{"compound": "AgCuAl", "space_group": "P3m1, No. 156", "system": "(11-20) surface plane, 5.6 Å slab", "method": "EAM (force field)", "surface energy γ [J/m²]": 1.28}
{"compound": "WTeCr2O12", "space_group": "P4, No. 75", "method": "PET-MAD-S 1.6 (machine-learned potential)", "max. Γ phonon freq. (computed cell) [cm^-1]": 1082}
{"compound": "rock-salt PbTe", "system": "(0 0 1) surface plane, 13.1 Å slab", "method": "DFT-HSE06", "electron affinity (EA) [eV]": 3.39, "experiment": "PbTe (cubic, Fm-3m): electron affinity = 4.6 eV (298 K)"}
{"compound": "HfTi2N3", "space_group": "I4/mmm", "method": "LAK", "average DOS within approximately ±0.4 eV of the Fermi level [states/eV per atom]": 0.369}
{"compound": "CaCdC2O6", "space_group": "P21/c, No. 14", "method": "MACE-MPA-0 (machine-learned potential)", "volume [Å^3/atom]": 12.7}
{"compound": "MoSTe", "system": "two-dimensional structure", "method": "LDA (VWN)", "me* [mₑ]": 0.65}
{"compound": "KLiTa2O6", "space_group": "C2, No. 5", "system": "neutral vacancy on the Ta sublattice (VTa) (site 2 of 2), 30-site supercell", "method": "LAK", "remark": "doubtful: the moment doesn't fit the electron count, so bands are partly filled on this k-mesh", "net μ_spin per cell [μB]": 1.987, "max. atomic spin moment ms [μB]": 0.580}
{"compound": "Li2CaSiO4", "space_group": "I-42m, No. 121", "system": "(1 0 0) surface plane, 10.1 Å slab", "method": "rigid-ion Morse (force field)", "surface energy γ [J/m²]": 1.24}
{"compound": "MoSeTe", "space_group": "P63mc, No. 186", "system": "two-dimensional structure, number of layers: 1", "method": "rev-vdW-DF2", "remark": "doubtful", "me* [mₑ]": 0.64}
{"compound": "TaC", "space_group": "I4/mmm", "system": "under -1.6% of biaxial strain in the (001) plane", "method": "rSCAN", "average DOS within approximately ±0.4 eV of the Fermi level [states/eV per atom]": 0.289}
{"compound": "Si4Ge3Sn", "space_group": "Pmm2, No. 25", "system": "neutral vacancy on the Si sublattice (VSi) (site 1 of 4), 32-site supercell, all Δμ = 0 relative to the elemental phases", "method": "DFT (LDA)", "remark": "doubtful", "defect formation enthalpy ΔHf [eV]": 2.93}
{"compound": "CdSn5O6", "space_group": "Pmm2, No. 25", "system": "two-dimensional structure, number of layers: 1", "method": "rVV10", "remark": "doubtful", "electron affinity (EA) [eV]": 3.42}
{"compound": "ScCu3In2O6", "space_group": "C2/m, No. 12", "system": "(0 1 0) surface plane, 9.8 Å slab", "method": "DFT-PBEsol", "mean nearest-neighbour distance [Å]": 1.889, "slab thickness d between the centres of the outermost atoms [Å]": 8.100, "closest atom–atom distance [Å]": 1.802}
{"compound": "Al4TaNb3O16", "space_group": "Immm", "method": "DFT-PBEsol", "volume [Å^3/atom]": 10.3}
{"compound": "Ga4P2AsSb", "space_group": "R3m", "system": "(11-20) surface, 4.0 Å film", "method": "DFT-PBEsol", "electron affinity (EA) [eV]": 3.74}
{"compound": "TaNbN2", "space_group": "P-6m2, No. 187", "system": "(11-20) surface plane, 5.9 Å slab", "method": "DFT-PBE", "vacuum work function [eV]": 4.21}
{"compound": "ZnPS3", "space_group": "C2/m, No. 12", "system": "two-dimensional structure, 2-layer", "method": "HSE06@PBE", "calculated VBM–CBM gap [eV]": 3.27, "experiment": "ZnPS3 (C2/m): optical gap = 3.3 eV (taking the gap as direct, at room temperature, from a Tauc plot of absorption, on a single crystal)"}
{"compound": "BP", "system": "(10-10)-cut slab, ~8 Å thick", "method": "DFT-PBE", "electron affinity (EA) [eV]": 4.47}
{"compound": "WGeSi", "space_group": "Cm, No. 8", "system": "substitutional Bi impurity at the Si site (BiSi) (next to 5 Ge and 5 W), 1 out of 12", "method": "optB88-vdW", "average DOS within approximately ±0.4 eV of the Fermi level [states/eV per atom]": 0.221}
{"compound": "MgTiO3", "system": "(0001)-cut slab, ~9 Å thick", "method": "r2SCAN+rVV10", "VBM depth below vacuum [eV]": 6.35}
{"compound": "C", "space_group": "Fd-3m", "system": "(111) surface, 12.3 Å film, hydrogen-capped", "method": "DFT-PBEsol", "γ (relative to bulk and molecular H2) [J/m²]": -0.946}
{"compound": "Bi2Sb2Se3Te3", "system": "neutral Te vacancy (next to 3 Sb) in a sheet, 20-atom cell", "method": "DFT-PBE", "separation of the outermost nuclei along the surface normal [Å]": 7.639, "average outward relaxation of the first-neighbor shell around the defect [Å]": -0.063, "maximum host-atom displacement [Å]": 0.239}
{"compound": "Si3C", "space_group": "P3m1, No. 156", "method": "DFT (LDA)", "average DOS within approximately ±0.4 eV of the Fermi level [states/eV per atom]": 0.227}
{"compound": "BaAl4", "space_group": "I4/mmm, No. 139", "system": "(1 0 0) surface plane, 6.8 Å slab", "method": "DFT-r2SCAN", "surface energy γ [J/m²]": 0.89}
{"compound": "Na3AgIn2", "space_group": "Fd-3m", "system": "Au substituting for Ag, 1 in 4", "method": "DFT-PBEsol", "average DOS within approximately ±0.4 eV of the Fermi level [states/eV per atom]": 0.343}
{"compound": "Be2YNbSi2", "space_group": "P-3m1, No. 164", "system": "neutral antisite Be on the Si sublattice (BeSi), 24-site supercell", "method": "DFT-PBEsol", "average DOS within approximately ±0.4 eV of the Fermi level [states/eV per atom]": 0.293}
{"compound": "SiC", "space_group": "P63/mmc, No. 194", "system": "(10-10) surface plane, 7.5 Å slab", "method": "DFT-PBE", "average DOS within approximately ±0.2 eV of the Fermi level [states/eV per atom]": 0.428}
{"compound": "sillimanite (Al2SiO5)", "space_group": "Pnma, No. 62", "system": "substitutional P impurity at the O site (PO) (next to 1 Si), 1 out of 20", "method": "DFT-r2SCAN", "ΔE_sub [eV]": 8.82}
{"compound": "AgPd3", "space_group": "Pm-3m, No. 221", "method": "DFT-PBE", "remark": "doubtful: it includes the strain energy of another functional's geometry", "ΔE_mix vs. Fm-3m Ag and Fm-3m Pd [meV/atom]": -22.62}
{"compound": "InGa3As2Sb2", "space_group": "Fmm2", "method": "DFT-r2SCAN", "G_VRH [GPa]": 34.59, "aggregate Young's modulus Y (VRH) [GPa]": 86.38, "max. Γ phonon freq. (computed cell) [cm^-1]": 240.5, "alloy formation enthalpy from the P-4m2 parent compounds In2AsSb and Ga2AsSb [meV/atom]": 10.56, "Poisson's ratio (Voigt–Reuss–Hill average)": 0.248, "empirical-model Hv [GPa]": 5.223}
{"compound": "InAlAsSb", "space_group": "P2221, No. 17", "system": "neutral vacancy on the Al sublattice (VAl), 32-site supercell", "method": "DFT-PBE", "average outward relaxation of the first-neighbor shell around the defect [Å]": -0.283, "maximum host-atom displacement [Å]": 0.499}
{"compound": "TaWO4", "space_group": "Cmmm, No. 65", "system": "(0 1 0) surface plane, 14.1 Å slab", "method": "DFT-r2SCAN", "surface energy γ [J/m²]": 1.45}